Calculated properties

HSE06@PBE run on monoclinic GaAl2P3 [Cc] finished: theoretical lowest direct band-gap energy E_dir = 2.693 eV
DFT (LDA) run on CdZnSe2 [P3m1], (11-20) surface, 8.1 Å film finished: theoretical lowest direct band-gap energy E_dir = 1.718 eV [measured: bulk CdZnSe2 (alloy, F-43m): band gap 2.1 eV (experimental value quoted from Adachi's 2009 compilation)]
DFT-HSE06 run on Sb2Se2Te [R-3m], sheet, 1 layer finished: theoretical lowest direct band-gap energy E_dir = 1.337 eV
DFT (LDA) run on rock-salt CaTe [Fm-3m] finished: theoretical lowest direct band-gap energy E_dir = 2.386 eV